Simulation summary

When neutral boron at an interstitial site in tetragonal intermetallic MgPd₁₄In [P4/mmm, #123] (32-atom cell) is calculated with HSE06, the electronic DOS in a window of about ±0.4 eV centered on the Fermi energy is 0.687 states/eV per atom. When tetragonal intermetallic NiTl₆ [P4/mmm, #123] is calculated with PBEsol, the electronic DOS in a window of about ±0.4 eV centered on the Fermi energy is 0.521 states/eV per atom. We ran N12 on Mn substituting for Sc in ScNiZn4 [Pmma] (1 in 4) and found that its electronic DOS in a window of about ±0.4 eV centered on the Fermi energy is 0.504 states/eV per atom, its spin polarization ratio near the Fermi energy is -7.26 %, its M_tot per cell is 3.37 μB and its largest atomic spin magnetic moment is 3.511 μB. We ran r²SCAN+D3(BJ) on a bismuth dopant on an arsenic site (6-fold site) in hexagonal lanthanum platinum arsenide La₂PtAs₂ [P6₃/mmc, #194] (1 in 12) and found that its electronic DOS in a window of about ±0.4 eV centered on the Fermi energy is 0.184 states/eV per atom. When Co substituting for Pt in Pt3NiSe8 [R-3m] (1 in 12) is calculated with r²SCAN+rVV10, the electronic DOS in a window of about ±0.4 eV centered on the Fermi energy is 0.226 states/eV per atom. When a nitrogen dopant on a carbon site in tetragonal Pt₂LaB₂C [I4/mmm, #139] (1 in 5) is calculated with PBEsol, the electronic DOS in a window of about ±0.4 eV centered on the Fermi energy is 0.367 states/eV per atom. We ran HSE06 on Na substituting for Ta in TaSi2 [P3212] (1 in 9) and found that its electronic DOS in a window of about ±0.4 eV centered on the Fermi energy is 0.224 states/eV per atom. When a neutral scandium-on-palladium antisite in rhombohedral intermetallic Sc₄PdNi₂Ag [R3̄m, #166] (32-atom cell) is calculated with HSE03, the electronic DOS in a window of about ±0.4 eV centered on the Fermi energy is 0.611 states/eV per atom. When tetragonal barium nickel tin antimonide BaNi₂SnSb [P4/nmm, #129] is calculated with rev-vdW-DF2, the electronic DOS in a window of about ±0.4 eV centered on the Fermi energy is 0.734 states/eV per atom. When a neutral tellurium vacancy (site 2 of 4) in trigonal ZrHf₂Se₂Te₄ [P3m1, #156] (36-atom cell) is calculated with N12, the electronic DOS in a window of about ±0.4 eV centered on the Fermi energy is 0.358 states/eV per atom. We ran HSE06 on the neutral vanadium self-interstitial in trigonal thallium manganese vanadium bromide TlMnVBr₆ [P312, #149] (27-atom cell) and found that its electronic DOS in a window of about ±0.4 eV centered on the Fermi energy is 0.118 states/eV per atom, its spin polarization ratio near the Fermi energy is 100 %, its M_tot per cell is 26 μB and its largest atomic spin magnetic moment is 4.640 μB. When cubic manganese germanide Mn₅Ge₃ [Im3̄m, #229] is calculated with LDA (VWN), the electronic DOS in a window of about ±0.4 eV centered on the Fermi energy is 1.121 states/eV per atom, the spin polarization ratio near the Fermi energy is -14.11 % and the largest atomic spin magnetic moment is 2.092 μB. In experiments on Mn5Ge3 (hexagonal D8_8 Mn5Si3-type, P63/mcm), the ordered moment is 2.6 μB (for Mn, magnetometry). We ran r2SCAN on neutral hydrogen at an interstitial site in cubic copper phosphide Cu₇P [Fm3̄m, #225] (32-atom cell) and found that its electronic DOS in a window of about ±0.4 eV centered on the Fermi energy is 0.270 states/eV per atom. When a neutral O interstitial in Sc3PTe [P-1] (30-atom cell) is calculated with HSE06, the electronic DOS in a window of about ±0.4 eV centered on the Fermi energy is 0.537 states/eV per atom. When a neutral calcium vacancy in tetragonal calcium nickel antimonide CaNi₄Sb₂ [P4₂/mnm, #136] (28-atom cell) is calculated with HSE06, the electronic DOS in a window of about ±0.4 eV centered on the Fermi energy is 0.547 states/eV per atom. When an antimony dopant on a phosphorus site in tetragonal lanthanum rhodium phosphide LaRhP [I4₁md, #109] (1 in 10) is calculated with r²SCAN+SOC, the electronic DOS in a window of about ±0.4 eV centered on the Fermi energy is 0.547 states/eV per atom.